Crystal; Symmetry; System; Theory; Remark; Result; lab value
MgCdZn2O4; P3m1; -; SevenNet-l3i5 (machine-learned potential); -; elastic modulus C44 25.98 GPa; -
boron phosphide; Fm-3m; -; DFT (PBEsol); -; elastic modulus C44 56.75 GPa; -
ordered In0.25Ga0.75S; P3m1; -; PET-OMat-S+D3(BJ) (machine-learned potential); -; "elastic modulus C44 10.76 GPa; isotropic Poisson ratio (VRH) 0.240"; -
ScCu; Pm-3m; on the lattice of ScAg; DFT-LDA; -; "elastic modulus C44 31.85 GPa; isotropic Poisson ratio (VRH) 0.257; vL (polycrystal) 4.371 km s⁻¹; polycrystalline transverse sound velocity 2.499 km s⁻¹; θD^el 311.6 K"; -
lutetia; R-3; -; CHGNet 0.3.0 (machine-learned potential); -; "elastic modulus C44 52.34 GPa; isotropic Poisson ratio (VRH) 0.273; vL (polycrystal) 4.717 km s⁻¹; polycrystalline transverse sound velocity 2.638 km s⁻¹; θD^el 358.9 K"; "Lu2O3 (Ia-3): Poisson's ratio 0.287 (polycrystal, 95.7% dense, 293 K, sonic resonance); Lu2O3 (Mn2O3 type, Ia-3): longitudinal speed of sound 5.073 km/s (polycrystal, 293 K, 96% dense, resonance), transverse speed of sound 2.772 km/s (polycrystal, 293 K, 96% dense, resonance), Debye temperature 376.1 K (polycrystal, 293 K, from elastic constants, 96% dense)"
InGaAlSb3; P3m1; -; PET-OMat-S (machine-learned potential); -; "elastic modulus C44 20.51 GPa; isotropic Poisson ratio (VRH) 0.274; Vickers hardness HV from an empirical formula 3.403 GPa; vL (polycrystal) 3.824 km s⁻¹; polycrystalline transverse sound velocity 2.134 km s⁻¹; θD^el 222.2 K"; -
WMoCSi; P3m1; -; PET-MAD-S 1.6 (machine-learned potential); -; "elastic modulus C44 183.3 GPa; isotropic Poisson ratio (VRH) 0.270; vL (polycrystal) 6.503 km s⁻¹; polycrystalline transverse sound velocity 3.650 km s⁻¹; θD^el 521.2 K"; -
ordered InSb0.5P0.5; P-4m2; -; WC; doubtful; "elastic modulus C44 29.69 GPa; isotropic Poisson ratio (VRH) 0.313; Vickers hardness HV from an empirical formula 3.352 GPa; vL (polycrystal) 3.948 km s⁻¹; polycrystalline transverse sound velocity 2.059 km s⁻¹; θD^el 220.0 K"; -
Hg2SeTe; P3m1; -; DFT (PBEsol); doubtful; "elastic modulus C44 11.17 GPa; isotropic Poisson ratio (VRH) 0.373; vL (polycrystal) 2.800 km s⁻¹; polycrystalline transverse sound velocity 1.261 km s⁻¹; θD^el 133.6 K"; -
Na6MnO4; P63mc; -; PET-OMat-S (machine-learned potential); -; "elastic modulus C44 21.51 GPa; isotropic Poisson ratio (VRH) 0.318; vL (polycrystal) 5.294 km s⁻¹; polycrystalline transverse sound velocity 2.736 km s⁻¹; θD^el 376.7 K"; -
KSr2AsBr2; P-6m2; -; PET-MAD-S 1.6 (machine-learned potential); -; "elastic modulus C44 16.95 GPa; isotropic Poisson ratio (VRH) 0.268; vL (polycrystal) 3.532 km s⁻¹; polycrystalline transverse sound velocity 1.988 km s⁻¹; θD^el 203.2 K"; -
Sc2SSe2; P-6m2; -; MACE-MPA-0 (machine-learned potential); -; "elastic modulus C44 10.25 GPa; isotropic Poisson ratio (VRH) 0.345; vL (polycrystal) 4.733 km s⁻¹; polycrystalline transverse sound velocity 2.305 km s⁻¹; θD^el 262.1 K"; -
Li4PdCdPb2; R3m; -; PET-OMAD-S (machine-learned potential); -; elastic modulus C44 14.09 GPa; -
TiNb5N6; P-6m2; -; PET-MAD-S 1.6 (machine-learned potential); -; elastic modulus C44 169.4 GPa; -
GaAl6As6Sb; R3m; -; PET-OMat-S+D3(BJ) (machine-learned potential); -; elastic modulus C44 33.23 GPa; -
Hg2Ga; P-62m; -; PET-OMat-S (machine-learned potential); -; elastic modulus C44 3.08 GPa; -
InGa2PAs2; P3m1; -; SevenNet-l3i5 (machine-learned potential); -; "elastic modulus C44 26.68 GPa; isotropic Poisson ratio (VRH) 0.278; Vickers hardness HV from an empirical formula 4.475 GPa; vL (polycrystal) 4.435 km s⁻¹; polycrystalline transverse sound velocity 2.459 km s⁻¹; θD^el 280.5 K"; -
Fe2Pt3Pd3; P4mm; -; EAM (force field); -; "elastic modulus C44 95.64 GPa; isotropic Poisson ratio (VRH) 0.361; vL (polycrystal) 4.621 km s⁻¹; polycrystalline transverse sound velocity 2.153 km s⁻¹; θD^el 300.3 K"; -
MgPd6Au; P4/mmm; -; PET-OMAD-S (machine-learned potential); -; elastic modulus C44 76.61 GPa; -
InNa2AgO2; I4mm; -; DFT (PBEsol); doubtful; "elastic modulus C44 5.67 GPa; isotropic Poisson ratio (VRH) 0.354; vL (polycrystal) 3.414 km s⁻¹; polycrystalline transverse sound velocity 1.623 km s⁻¹; θD^el 211.9 K"; -
Ba3Y2S6; I4/mmm; -; PET-MAD-S 1.6+D3(BJ) (machine-learned potential); doubtful: the cell is unstable against strain in DFT; elastic modulus C44 12.54 GPa; -
TlCN2; P63/mmc; -; PET-OMAD-S (machine-learned potential); -; elastic modulus C44 12.55 GPa; -
AuVO2; R-3m; -; MACE-MPA-0 (machine-learned potential); -; "elastic modulus C44 5.66 GPa; isotropic Poisson ratio (VRH) 0.427"; -
NbWMo2S8; P-6m2; -; rVV10; -; "elastic modulus C44 11.45 GPa; isotropic Poisson ratio (VRH) 0.261"; -
La2FeAlO6; P4/mmm; -; PET-OMat-S (machine-learned potential); -; "elastic modulus C44 115.0 GPa; isotropic Poisson ratio (VRH) 0.168; vL (polycrystal) 6.385 km s⁻¹; polycrystalline transverse sound velocity 4.032 km s⁻¹; θD^el 588.2 K"; -
cubic tantalum monocarbide; -; -; DFT (PBE); -; elastic modulus C44 178.2 GPa; C44 190 GPa (B1, single crystal, neutron data)
Cd2YCP; P4mm; -; PET-OMAD-S (machine-learned potential); -; "elastic modulus C44 29.82 GPa; isotropic Poisson ratio (VRH) 0.331; vL (polycrystal) 3.923 km s⁻¹; polycrystalline transverse sound velocity 1.971 km s⁻¹; θD^el 246.3 K"; -
LaZrTaO6; P312; -; PET-OMat-S (machine-learned potential); -; "elastic modulus C44 51.03 GPa; isotropic Poisson ratio (VRH) 0.321; vL (polycrystal) 5.652 km s⁻¹; polycrystalline transverse sound velocity 2.901 km s⁻¹; θD^el 395.3 K"; -
CoAuAl; P3m1; -; SevenNet-0 (machine-learned potential); -; "elastic modulus C44 48.16 GPa; isotropic Poisson ratio (VRH) 0.382; vL (polycrystal) 4.456 km s⁻¹; polycrystalline transverse sound velocity 1.950 km s⁻¹; θD^el 269.6 K"; -
Mg2HgZnO4; P4mm; -; MACE-MPA-0 (machine-learned potential); -; "elastic modulus C44 27.34 GPa; isotropic Poisson ratio (VRH) 0.350; vL (polycrystal) 5.034 km s⁻¹; polycrystalline transverse sound velocity 2.415 km s⁻¹; θD^el 354.8 K"; -
AlBNSb; P-6m2; -; PBE+D3; -; "elastic modulus C44 5.81 GPa; isotropic Poisson ratio (VRH) 0.292"; -
NaLiHgTe2; P-4m2; -; PET-OMAD-S (machine-learned potential); -; "elastic modulus C44 11.75 GPa; isotropic Poisson ratio (VRH) 0.321; vL (polycrystal) 2.889 km s⁻¹; polycrystalline transverse sound velocity 1.483 km s⁻¹; θD^el 158.9 K"; -